Calculated properties

When AuAlTe2 in I-42d is calculated with hybrid DFT (HSE06), the computed energy band gap is 1.12 eV. We ran DFT (r2SCAN) on cubic CdPd₇ in Fm3̄m and found that its computed energy band gap is 0.00 eV. When CuGaAl in I4mm is calculated with rVV10, the computed energy band gap is 0.00 eV. We ran DFT (LDA) on rhombohedral Ga₇P₅Sb₂ in R3m and found that its computed energy band gap is 0.00 eV. When rock salt ZrC (-1% uniaxial strain along [111]) is calculated with DFT (LDA), the computed energy band gap is 0.00 eV. We ran hybrid DFT (HSE06) on LaRuC2 in Amm2 and found that its computed energy band gap is 0.00 eV. When tetragonal TlLi₂I₃ in P4̄m2 is calculated with hybrid DFT (HSE06), the computed energy band gap is 3.72 eV. When rhombohedral HfSn₂SiO₆ in R3 is calculated with r²SCAN+rVV10, the computed energy band gap is 2.26 eV. When orthorhombic ordered AlAs₀.₆Sb₀.₄ in Imm2 is calculated with r²SCAN0, the computed energy band gap is 2.25 eV. We ran DD-r²SCANH on monoclinic Zr₃Sr₂O₈ in C2/m and found that its computed energy band gap is 6.92 eV. Experiment gives BiSeBr (Pnma) an optical gap of 1.54 eV (light polarised E perpendicular to c). When hexagonal BiSeBr in P6₃mc is calculated with HSE06+D3, the computed energy band gap is 1.96 eV. We ran HISS+SOC on tetragonal ZnZr₄Hf in P4/mmm and found that its computed energy band gap is 0.00 eV. When monoclinic ordered Hf₀.₅Zr₀.₅GeO₄ in Cm is calculated with DFT-PBEsol, the computed energy band gap is 3.61 eV. We ran OFR2 on InAu2Sb in Pmmm and found that its computed energy band gap is 0.00 eV. We ran DD-r²SCANH on triclinic IBrCl₂ in P1̄ and found that its computed energy band gap is 3.68 eV. When hexagonal BiBaRb in P6₃/mmc is calculated with hybrid DFT (HSE06), the computed energy band gap is 0.43 eV. When cubic AlRh in P2₁3 is calculated with r²SCAN-L, the computed energy band gap is 0.00 eV. In experiments on unstrained AlAs (zincblende, F-43m), the band gap is 2.13 eV (300 K, indirect). We ran hybrid DFT (HSE06) on zinc blende AlAs (+1.5% biaxial strain in the (110) plane, other dimensions held) and found that its computed energy band gap is 2.06 eV. As measured, GaN (F-43m) has a band gap of 3.3 eV (zincblende, 0 K). We ran DFT-PBEsol on zinc blende GaN in F4̄3m and found that its computed energy band gap is 1.74 eV. When CsCl-type AlIr (+0.75% biaxial strain in the (110) plane) is calculated with hybrid DFT (HSE06), the computed energy band gap is 0.00 eV. When orthorhombic Ta₂ZrNbN₄ in Pmm2 is calculated with PBEsol+DMFT, the computed energy band gap is 0.00 eV. We ran HSE06+D3 on trigonal ordered GaSe₀.₅S₀.₅ in P3m1 and found that its computed energy band gap is 2.32 eV. When Zn3Se2Te in C222 is calculated with GW (G₀W₀@HSE06), the computed energy band gap is 1.44 eV. We ran HSE06+D3(BJ) on V4Se4BrCl3 in Cm and found that its computed energy band gap is 1.16 eV. We ran GW (G₀W₀@PBE) on trigonal CaSr₂S₃ in P3̄m1 and found that its computed energy band gap is 3.99 eV. When monoclinic Nb₂Cu₄TlKS₈ in Pm (+1% biaxial strain in the (100) plane) is calculated with hybrid DFT (HSE06), the computed energy band gap is 2.48 eV. Measurements on Mg0.5Zn0.5O (alloy, P63mc) find a band gap of 4.5 eV (film). When tetragonal ordered Mg₀.₅Zn₀.₅O in P4̄m2 is calculated with r²SCANh, the computed energy band gap is 3.39 eV. We ran DFT (r2SCAN) on Sr2Mg5Ga3 in Amm2 and found that its computed energy band gap is 0.00 eV. We ran hybrid DFT (HSE06) on rhombohedral Hg₅Mg₂S₇ in R3m (+4.5% shear strain between [0001] and [1-100]) and found that its computed energy band gap is 0.98 eV. We ran DFT (LDA) on orthorhombic CuLa₂Si in Pmm2 (on the lattice of La2CuAl) and found that its computed energy band gap is 0.00 eV. When orthorhombic Al₃AgTi₂ in Cmmm (-0.75% biaxial strain in the (010) plane) is calculated with hybrid DFT (HSE06), the computed energy band gap is 0.00 eV. Experimentally, InCuTe2 (I-42d) has a band gap of 0.96 eV. We ran DFT (LDA) on chalcopyrite InCuTe₂ and found that its computed energy band gap is 0.00 eV.